First-principles data

| compound | space group | system | experiment | functional | remark | result |
|---|---|---|---|---|---|---|
| Cu₂TiO₃(SeO₃) | P1̄, no. 2 | - | - | r2SCAN+rVV10 | - | density 4.91 g/cm3; E_hull (compound itself excluded from the hull) 98 meV/atom; cohesive energy 4.79 eV atom⁻¹ |
| PdSc₂O₄ | P2₁/c, no. 14 | - | - | r²SCAN | - | calculated energy gap 1.65 eV |
| CuHgFeS₃ | C2, no. 5 | - | - | HSE | - | calculated energy gap 1.26 eV |
| tin diselenide(221) surface | Pa3̄, no. 205 | - | - | r2SCAN+rVV10 | - | surface energy γ 0.24 J m⁻² |
| Ba₄Hf₃Ta₈O₂₃ | P3̄m1, no. 164 | - | - | r²SCAN | - | atomic volume 13.2 Å³ per atom |
| Au₃B₇O₁₃Cl | F4̄3c, no. 219 | - | - | r²SCAN | - | E_form -1.83 eV atom⁻¹ |
| Au₂HfS₃ | P3̄m1, no. 164 | - | - | r2SCAN+rVV10 | - | net magnetization 0.00 μ_B/atom |
| InGe₃N₅ | P2₁/c, no. 14 | - | - | r²SCAN | - | net magnetization 0.00 μ_B/atom |
| chalcopyrite LiInTe2 | I-42d | - | - | GLLB-SC | - | calculated difference between the direct and fundamental band gaps (GLLB-SC) 0.00 eV |
| Y₂Mn₂O₃Se₂ | I4/mmm, no. 139 | - | - | r²SCAN | - | modulus of elasticity in shear 41 GPa; Young's modulus E 108 GPa |
| Lu₂CdO₄ | Fd3̄m, no. 227 | - | - | r²SCAN | - | E_form -3.06 eV atom⁻¹ |
| boron monoselenide | R3̄m, no. 166 | - | - | r2SCAN+rVV10 | - | net magnetization 0.00 μ_B/atom |
| In₂C | P1̄, no. 2 | - | - | r²SCAN | - | density 6.17 g/cm3; cohesive energy 4.12 eV atom⁻¹; DOS at E_F 0.29 per eV per atom |
| Sc₆Os₇Al₁₆(210) surface | Fm3̄m, no. 225 | - | - | r²SCAN | - | surface energy γ 2.00 J m⁻² |
| Y₂SbTe₂ | Ibam, no. 72 | - | - | r²SCAN | - | atomic volume 31.4 Å³ per atom |
| hafnium tetrafluoride | Fmmm, no. 69 | spin-unpolarized | HfF4 (C2/c): volume 11.89 Å³/atom (diffraction) | r²SCAN | - | atomic volume 13.0 Å³ per atom |
| silver thiogallate | I4/mcm, no. 140 | - | AgGaS2 (I-42d): volume 21.15 Å³/atom (diffraction) | r²SCAN | - | atomic volume 19.3 Å³ per atom |
| Rb₃K(BF₄)₄(201̄) surface | P2₁/m, no. 11 | - | - | r²SCAN | - | surface energy γ 0.20 J m⁻² |
| HgZnF₄ | C2/c, no. 15 | - | - | HSE | - | calculated energy gap 3.88 eV |
| TcOs2Sb6 | Pnnm | double counting: fixed, kelvin: 600 | - | PBEsol+DMFT at 600 K with a fixed double counting | - | magnetic-ion contribution to the states at the poorer edge of the DMFT gap (0 if there is no gap or a wide band sets it) 0.00 % |
| In₂Ge₃N₄ | P2₁/m, no. 11 | - | - | r²SCAN | - | E_form -0.10 eV atom⁻¹ |
| K₃SrF₅ | P2₁/m, no. 11 | - | - | r²SCAN | - | E_form -3.33 eV atom⁻¹ |
| CoRh2 | P42/mnm | - | - | r²SCAN | - | calculated energy gap 0.00 eV |
| Sc2Rh5AlB2 | P4/mbm | - | - | r²SCAN | - | modulus of elasticity in shear 108 GPa; Young's modulus E 277 GPa |
| ScMgCF(101̄0) surface | P6₃mc, no. 186 | - | - | r²SCAN | - | IP 3.55 eV |
| TiSnSi | P21/m | - | - | PET-MAD, harmonic, on a structure that the potential relaxed and DFT didn't | - | MLIP-predicted lowest ω_opt(Γ) (< 0 if imaginary) 10 cm⁻¹; ML-potential frequency of the top Gamma-point phonon excluding the LO shift 445 cm⁻¹; lowest cell-doubling zone-boundary phonon frequency (MLIP, imaginary modes shown as negative) -41 cm⁻¹; most negative phonon frequency (MLIP, 0 if no imaginary modes) -41 cm⁻¹; maximum phonon frequency (machine-learning potential) 453 cm⁻¹ |
| Ba₄Sm₄Zn₄Mn₂Fe₂O₂₁ | P4̄m2, no. 115 | - | - | a study of an altermagnet's splitting in HSE06 (with r2SCAN's k-mesh correction) | from a coarse k-mesh | average altermagnetic spin splitting (HSE06) 0.093 eV |
| InSiTe3 | R-3 | light: sun, lifetime: 1, gap: HSE06, bands: semilocal | - | a photovoltaic cell's simulation (drift-diffusion, with HSE06's gap and AMSET on r2SCAN's bands) | - | photovoltaic efficiency η in sunlight 10.2 %; open-circuit voltage under solar illumination 0.49 V; short-circuit current per unit incident power under solar illumination 294 mA/W; fill factor (FF) under sunlight 71 % |
| Y2Si5 | C2/m | - | - | r²SCAN | - | E_form -0.36 eV atom⁻¹ |
| Cu4PtO5 | C2/m | - | - | r2SCAN+U+rVV10 | - | calculated energy gap 0.00 eV |
| La₂Mn₂ThP₂O₄ | I4/mmm, no. 139 | - | - | HSE | - | calculated energy gap 1.74 eV |
| TcCo2B | Cmcm | - | - | r²SCAN | - | atomic volume 10.1 Å³ per atom |